First-principles data

| crystal | space group | system | method | remark | result | measured |
|---|---|---|---|---|---|---|
| In6Sn | C2/m | biaxially strained by +1.5% in the (001) plane, cell otherwise fixed | DFT (PBEsol) | - | ⟨σ∥⟩ (tension positive) 1.525 GPa | - |
| Li2Mg2CO | R3m | - | DFT (PBEsol) | - | mean atomic volume 11.3 Å3/atom | - |
| Cs2Se | P63/mmc | at 2 GPa | HSE06@PBE | - | calculated band-gap energy 3.07 eV | - |
| BaPbTi2O6 | Pm | - | DFT (PBEsol) | - | shortest Pb–X distance (X in the first shell) 2.471 Å; distance from Pb to its farthest first-shell neighbor 2.586 Å | - |
| Ba3HfTi2O9 | Pmm2 | - | DFT (PBE) | - | mean atomic volume 13.8 Å3/atom | - |
| CrMnO4 | Cmmm | uniaxial [001] strain of +2.4% | DFT-LDA | - | density of states within about 0.2 eV of the Fermi energy 0.794 states/eV per atom; spin polarisation in the vicinity of the Fermi level -22.96 %; highest spin magnetic moment among all atomic sites 2.777 Bohr magnetons | - |
| Ru2CoCu | Pmmm | -1.5% (001) biaxial strain | MACE-MPA-0 (machine-learned potential) | - | mean atomic volume 12.5 Å3/atom | - |
| NaLaO2 | R-3m | - | DFT-LDA | without LO-TO splitting | highest optical phonon frequency at Γ 425 cm^-1 | - |
| cubic CdS | F-43m | - | GW (G₀W₀@PBE) | - | calculated band-gap energy 1.90 eV | band gap = 2.42 eV (sphalerite, 298 K) |
| PbZrO3 | Pm-3m | 20 GPa | optB88-vdW | - | mean atomic volume 13.3 Å3/atom | PbZrO3 (Pbam) at ambient pressure: volume = 14.27 Å³/atom (100 K, diffraction) |
| LaYAl2O6 | P4/mmm | - | DFT (PBE) | doubtful | harmonic mean of the directional hole effective masses 0.831 m_0 | - |
| MoO2 | P42/mnm | constrained to the MnO2 lattice | DFT (PBE) | - | average nearest-neighbour interatomic distance 1.843 Å; mean Mo-site bond distance (CN = 6) 1.903 Å | - |
| CoNi | P4/mmm | biaxially strained by +1.5% in the (001) plane, cell otherwise fixed | DFT (PBEsol) | - | average nearest-neighbour interatomic distance 2.463 Å; shortest Ni–X distance (X in the first shell) 2.465 Å; distance from Ni to its farthest first-shell neighbor 2.480 Å | - |
| Ta2O5 | Pmmn | - | DFT (PBEsol) | - | mean atomic volume 13.8 Å3/atom | Ta2O5 (Pmmm): volume = 12.73 Å³/atom (diffraction) |
| spinel CuTi2S4 | Fd-3m | at 1.5 GPa | DFT (PBEsol) | - | mean atomic volume 17.0 Å3/atom | CuTi2S4 (Fd-3m) at ambient pressure: volume = 17.89 Å³/atom (293 K, diffraction) |
| WMo2N3 | P-6m2 | -1% (11-20) biaxial strain | DFT (r2SCAN) | - | mean atomic volume 9.9 Å3/atom | - |